Calculated properties

When ordered Hf₀.₅Ti₀.₅Ge in Cmmm is calculated with DFT-PBEsol, the density is 9.126 g/cm³, the mean distance to the nearest neighbour is 2.633 Å, the lattice constant a is 3.798 Å, the lattice constant b is 4.763 Å, the lattice constant c is 7.477 Å and the mean distance from the Ge site to its 12 nearest neighbours is 2.913 Å. When a 2D form of GeSSe (in-plane uniaxial ε = +2.4%, ⊥ shortest lattice translation, other dimensions kept constant) is calculated with PW91, the energy relative to the unstrained cell is 4.358 meV/atom and the uniaxial stress, positive in tension is 1.721 N/m. When HfZrSnSe6 in P3m1 is calculated with optB88-vdW, the computed smallest direct gap is 0.936 eV. When HfNbN₂ in P6̄m2 (under 5 GPa) is calculated with DFT-PBE, the density of states within about 0.2 eV of the Fermi level is 0.342 states/eV per atom and the mean Fermi velocity is 4.608 10⁵ m/s. When LiPt2Sn in P63/mmc (+0.75% biaxial strain in the (0001) plane) is calculated with DFT-r2SCAN, the volume is 17.7 Å³/atom. We ran DFT-PBEsol on ZrV₃O₈ in C2/m (-3% axial strain along [010] at fixed cross-section) and found that its mean distance to the nearest neighbour is 1.904 Å, its shortest distance from Zr to its first shell of neighbours is 2.050 Å and its longest distance from Zr to its first shell of neighbours is 2.050 Å. We ran DFT-PBEsol on PbSbCl in P3m1 and found that its computed band gap is 0.00 eV. We ran DFT-PBE on TiNb₂N₃ in C2/m (-1.2% equibiaxial strain in (001)) and found that its volume is 10.3 Å³/atom. When AgScSe2 in P4/mmm is calculated with DFT-PBE, the computed band gap is 0.00 eV. When B4 zinc(II) oxide is calculated with MACE-MPA-0+D3(BJ) (machine-learned potential), the volume is 12.2 Å³/atom. Experimentally, ZnO (P63mc) has a volume of 11.90 Å³/atom (298 K, diffraction). We ran DFT-PBEsol on sodium lanthanum titanate in P4/mmm (uniaxial strain ε = +0.8% along [110]) and found that its lattice constant a is 3.862 Å, its lattice constant c is 7.776 Å, its density is 5.063 g/cm³, its mean distance to the nearest neighbour is 2.077 Å, its shortest distance from Na to its first shell of neighbours is 2.717 Å and its longest distance from Na to its first shell of neighbours is 2.841 Å. When ordered Sn₀.₂₅Si₀.₇₅O₂ in C2 (uniaxial strain ε = +1.5% along [010]) is calculated with DFT-PBEsol (remark: doubtful), the hole mass (harmonic mean over directions) is 4.481 m_e. We ran SevenNet-l3i5+D3(BJ) (machine-learned potential) on ordered Hf₀.₅Zr₀.₅O₂ in Cmmm and found that its elastic Debye temperature is 503.0 K. We ran DFT-PBEsol on Lu2AgTl in Fm-3m and found that its lattice constant a is 7.174 Å, its density is 11.91 g/cm³, its mean distance to the nearest neighbour is 3.106 Å, its shortest distance from Tl to its first shell of neighbours is 3.106 Å and its longest distance from Tl to its first shell of neighbours is 3.106 Å. We ran PBE+D3 on AgPb3 in Pm-3m and found that its volume is 28.3 Å³/atom. We ran DFT-PBE on PrNi₂Sb₂ in I4/mmm (remark: not the ground state) and found that its density is 8.091 g/cm³, its mean distance to the nearest neighbour is 2.691 Å, its lattice constant a is 4.362 Å, its lattice constant c is 10.82 Å and its mean distance from the Sb site to its 5 nearest neighbours is 2.594 Å.